Calculations on In-doped wurtzite Ga0.75Sc0.25N with In on 8.33% of cation sites (stress-free, Ga32Sc12In4N48 SQS supercell, one configuration, monodomain) with LDA (remark: the same calculation in r2SCAN+rVV10 missed its lab check) yield a piezoelectric constant d33 of 10.0 pm/V, a piezoelectric constant d31 of -4.1 pm/V, a piezoelectric constant d15 of -4.1 pm/V and a piezoelectric constant d33,f of a clamped film (along c) of 6.12 pm/V. With r2SCAN+rVV10, we obtain for the reaction Hacac → C5H7O2* + H* (by C-H scission; Hacac = acetylacetone (enol)) on clean Mo(110) (cell footprint 1.12 nm²) a Bader charge of the reacting Mo atom at the transition state of 0.27 e, a Bader charge of the reacting C atom at the transition state of -0.12 e and a Bader charge of the reacting H atom at the transition state of -0.18 e. With a collision-limit estimate on CCSD(T)//PBE0-D3(BJ), we obtain for the gas-phase reaction SnEtCl3 → SnEtCl2 + Cl (remark: not checked against measurements) a log10 of an upper bound on the high-pressure rate constant in s⁻¹ (200 °C) of -23.0, a log10 of an upper bound on the high-pressure rate constant in s⁻¹ (300 °C) of -16.0 and a log10 of an upper bound on the high-pressure rate constant in s⁻¹ (400 °C) of -11.1. Calculations on SiFCH3(a) → CH3(a) + SiF(a) on the (110) face of CsCl-prototype RuSi terminated by both Ru and Si with harmonic transition-state theory on optB88-vdW//rev-vdW-DF2 (remark: the same calculation in rev-vdW-DF2 missed its lab check on barriers) yield a log10 of the forward rate constant in s⁻¹ (200 °C) of 0.5, a log10 of the forward rate constant in s⁻¹ (300 °C) of 2.6, a log10 of the forward rate constant in s⁻¹ (400 °C) of 4.1 and a log10 of the backward rate constant in s⁻¹ (300 °C, per site at unit coverages) of 9.1. With TASK on r2SCAN geometries, we obtain for tellurium-doped InP (F-43m) with a dopant concentration of 6.1×10²⁰ atoms/cm³ (3.12% of the phosphorus replaced) (periodically arranged neutral impurities, cell dimensions from r2SCAN+rVV10 for the undoped crystal, no spin-orbit interaction) (remark: the same calculation in HSE06 missed its lab check) a calculated change in the band gap (undoped host with as many electrons in jellium) of -0.022 eV. Calculations on B20 cobalt monosilicide [P213] with RPBE yield a lattice constant a of 4.4589 Å. When it is measured, a = 4.438 Å (cubic chiral CoSi (B20)). Calculations on a single gas-phase pair of neutral Al and Hg atoms (lowest-lying state found, unrestricted orbitals) with scalar-relativistic r2SCAN yield a net number of unpaired spins (2 Å apart) of 1, a net number of unpaired spins (2.2 Å apart) of 1, a net number of unpaired spins (2.4 Å apart) of 1 and a net number of unpaired spins (2.6 Å apart) of 1. With r2SCAN+rVV10, we obtain for the etch step (*O)Si(OH)3 + H3PO4(g) → *OH + Si(OH)3(OPO(OH)2)(g) (H3PO4 breaking the last Si-O back bond; once the site has reacted with 1 H2O) on (0001) face of alpha-quartz SiO2 bearing 9.7 geminal silanols per square nanometer (computational cell spanning 1.44 nm² in the surface plane) (remark: not checked against measurements) an adsorption energy before reaction (negative if bound) of -1.22 eV, a reaction energy (from the separated reactants to the separated products) of 0.61 eV, a reaction energy (from the separated reactants to the adsorbed products, before desorption) of -1.02 eV and a desorption energy of the gaseous product of 1.62 eV. Calculations on the Si-terminated PtSi(011) surface with one Si atom at 3.1 Å depth replaced by S (indices refer to a cell with b < a < c) with RPBE on rescaled rev-vdW-DF2 geometries (remark: the same calculation in rev-vdW-DF2 missed its lab check on pure metals) yield a substitution energy (S taken from gaseous H2S minus H2, Si returned to solid Si) of 2.58 eV and a segregation energy (from the like site 5.1 Å deep, negative if this site is favored) of 0.28 eV. With HSE06, we obtain for substitutional defect Cl_Se in an unsupported 1T-SnSe2 sheet one monolayer thick (remark: depends on the cell's size; a lower bound, as the guest's own compounds aren't counted; not checked against measurements) a formation energy when neutral (Sn-rich, with Cl from Cl2 gas) of -1.11 eV and a formation energy when neutral (Se-rich, with Cl from Cl2 gas) of -0.50 eV. With LC-ωPBE-D3(BJ)/SMD//B3LYP-D4, we obtain for aqueous Si–N cleavage in a silicon nitride cluster model (ring Si(OH)2NH(SiH2NH)2, site Si(OH)2-NH, etchant H3PO4) (microsolvated by 3 extra waters, 1 mol/L etchant, associative route) (remark: this method missed its lab check) a Gibbs energy of the third transition state relative to the separated reactants (Si-N breaks, 25 °C) of 21.1 kJ/mol and a Gibbs energy of the product complex relative to the separated reactants (25 °C) of -47.8 kJ/mol. With r2SCAN+rVV10//rev-vdW-DF2, we obtain for the reaction Al(C2H5)(Cp)* → Al(C2H5)* + (Cp)* on Al-terminated RuAl(100) (remark: this method puts whole depositions too far uphill) a reaction energy (each species adsorbed separately) of 0.55 eV. With r²SCAN, we obtain for interstitial hydrogen in amorphous InGaZnO4 quenched at 3 K/ps (mean over O sites with In2Ga1Zn1 coordination) (remark: a learned potential made the glass; not checked against measurements) an energy relative to the average O site (charge +1) of 0.06 eV. Calculations on an isolated pair of neutral Na and Rb atoms (lowest electronic state found, relative to the separate atoms) with scalar-relativistic ωB97M-V (remark: not checked against measurements) yield an interaction energy (1.1 Å apart) of 56.54 eV, an interaction energy (1.2 Å apart) of 40.21 eV, an interaction energy (1.3 Å apart) of 28.54 eV, an interaction energy (1.4 Å apart) of 20.14 eV, an interaction energy (1.5 Å apart) of 14.16 eV and an interaction energy (1.6 Å apart) of 9.947 eV. With r²SCAN, we obtain for Ge on N's site in wurtzite GaN [P63mc] (net spin 2 μB at charge +3 and 3 μB at charge +2) (remark: one charge is never the lowest (negative U); the same atoms are lower as another defect; the spin is unsure; one charge would lose its carrier to a band; this method missed its lab check) a transition level above valence band (+3/+2) of -0.49 eV and a transition level below conduction band (+3/+2) of 2.86 eV. Calculations on dissociative electron ionisation of isolated CH3CF3 (products: CF3, CH3⁺, 2 e⁻) (parent molecule: 1,1,1-trifluoroethane) with r2SCAN-D4//ωB97X-D3(BJ) yield a thermochemical threshold energy at 0 K of 14.16 eV. With HSE06 (relaxed in HSE06), we obtain for F interstitial in amorphous In-Ga-O (In:Ga = 1:5) (fluoride site at q = -1, F–Ga bond lengths 1.98 and 2.04 Å, Fermi level at the CBM, referenced to ½F2) (remark: a learned potential made the glass; not checked against measurements; one site in one model) a formation energy (charge -1) of -3.20 eV. Calculations on F2/a-Si3N4 (4.3 NH2 nm⁻², 4.3 NH nm⁻²) (coverage 0.86 per nm², reacted: split into 2 × F (on Si), 1 F-F bond opened) with r2SCAN+rVV10 (remark: one small patch, and a learned potential made the glass; the surface is metastable, as it has a lower form) yield a nonlocal dispersion term of the adsorption energy of -0.14 eV. With BEEF-vdW on rev-vdW-DF2 geometries, we obtain for an ordered monolayer of the carboxylic acid C12H24O2 (R-COOH → RCOO* + ½ H2, R = undecyl) on bare W(110) (4.04 molecules per nm², 2 per cell) (remark: not checked against measurements) a reaction energy per molecule (from the uncoated surface and the gas, negative if favourable) of -2.55 eV and a work function of the uncoated surface of 5.07 eV. With HSEsol, we obtain for interstitial H next to interstitial H in MgO [Fm-3m] (in its lowest form at each charge) (remark: not checked against measurements) a lowest principal value of the elastic dipole (positive if it expands the crystal) (charge 0) of 11.5 eV, a middle principal value of the elastic dipole (positive if it expands the crystal) (charge 0) of 11.5 eV and a highest principal value of the elastic dipole (positive if it expands the crystal) (charge 0) of 18.4 eV. With RPBE, we obtain for a 2-atom Ag cluster on bare TiC(100) (unreacted with the surface) (remark: the same calculation in r2SCAN+rVV10 missed its lab check) an energy of the heaped or upright form less the flat-lying form of 0.04 eV. Calculations on dissociation of adsorbed SiH2Br into SiHBr* and H* on Si-terminated C54 TiSi2(111) with optB88-vdW//rev-vdW-DF2 (remark: the same calculation in rev-vdW-DF2 missed its lab check) yield an activation barrier from the adsorbed reactant of 0.27 eV. Calculations on an extra Si atom adsorbed on the terminating Si layer of MnP-type IrSi(011) (unreconstructed surface, lowest-energy termination) with PBEsol + transition-state theory with r2SCAN vibrations (remark: the same calculation in r2SCAN missed its lab check on pure metals' adatoms; the perfect crystal would probably distort at 0 K; the crystal distorts easily, so it may depend on the cell; may not be converged with the cell's size) yield a log10 of the surface mass-transport diffusivity δD in cm³/s at 100 °C (across [100], stoichiometric crystal) of -27.1, a log10 of the surface mass-transport diffusivity δD in cm³/s at 300 °C (across [100], stoichiometric crystal) of -21.3 and a log10 of the surface mass-transport diffusivity δD in cm³/s at 400 °C (across [100], stoichiometric crystal) of -19.6. Calculations on carbon (C) [Fd-3m] (uniaxial strain ⊥ (100), zero transverse strain) with r²SCAN (remark: past the first instability in r2SCAN) yield a volume change (at 33% tensile strain) of 33.0 %, a volume change (at 36% tensile strain) of 36.0 %, a volume change (at 39% tensile strain) of 39.0 %, a volume change (at 42% tensile strain) of 42.0 % and a volume change (at 45% tensile strain) of 45.0 %. With ωB97X-D3(BJ), we obtain for gaseous NiF2 (name: nickel difluoride) a zero-point energy of 0.103 eV. Calculations on an O atom (bonded to 1 In and 3 Zn; 3.49 Å from the defect) at an O vacancy (charge +2; the missing O was bonded to 2 In and 2 Zn; nearest metals Zn at 1.8 Å, Zn at 2.4 Å, In at 2.6 Å, Zn at 2.6 Å and In at 2.7 Å) in amorphous In-Zn mixed oxide with a molar In-to-Zn ratio of 1:3 with HSE06 on r2SCAN geometries (remark: such values missed their lab check; a learned potential made the glass) yield a quadrupole coupling C_Q of ¹⁷O of -2.34 MHz. With r2SCAN+rVV10, we obtain for wurtzite GaN co-doped with Ca (33.3% of cation sites) and Nb (16.7% of cation sites) (zero external stress, random alloy modelled by one Ga24Ca16Nb8N48 SQS) (remark: not checked against measurements) a longitudinal sound speed along c at open circuit of 4.82 km/s. Calculations on the reaction O-Zr(NMe2)3* + O3 → O-Zr(NMe2)2(NMeCH2-OOOH)* (oxidant's insertion; following O-H* + Zr(NMe2)4 → O-Zr(NMe2)3* + HNMe2; the grafted Zr is bonded to two O of the surface) on hydroxylated monoclinic ZrO2(-111) surface with a bridging OH density of 4.5 nm⁻² (cell cross-section 1.33 nm² parallel to the surface) with r2SCAN+rVV10 (remark: not checked against measurements; a higher saddle may lie on the way; a lower path may exist; an electron probably moves on adsorption; one determinant describes ozone poorly; the surface has already gained unpaired spins) yield an activation barrier (from the adsorbed state) of 1.36 eV. Calculations on Mg on Zn's site in zinc-blende ZnSe [F-43m] with r2SCAN with HSE06 band edges yield an only stable charge of 0.00 e. With r2SCAN-D4//ωB97X-D3(BJ), we obtain for the gas-phase dissociative ionization e⁻ + SnMe(NMe2) → Sn(NMe2) + CH3⁺ + 2 e⁻ (remark: not checked against measurements) a thermochemical threshold energy at 0 K of 12.39 eV. Calculations on L10 PdZn [P4/mmm] with r2SCAN + Boltzmann transport (remark: this method missed its lab check) yield a phonon-limited resistivity at 673 K (along a) of 11.5 μΩ cm, a phonon-limited resistivity at 673 K (along c) of 6.13 μΩ cm and a phonon-limited resistivity at 673 K (averaged over directions) of 8.91 μΩ cm. Calculations on wz-ZnO ((0001) film, -1% biaxial strain, homogeneous polarization switching via the h-BN-like structure) with PBEsol yield a spontaneous polarization (half the charge switched along c) of 89.9 μC/cm².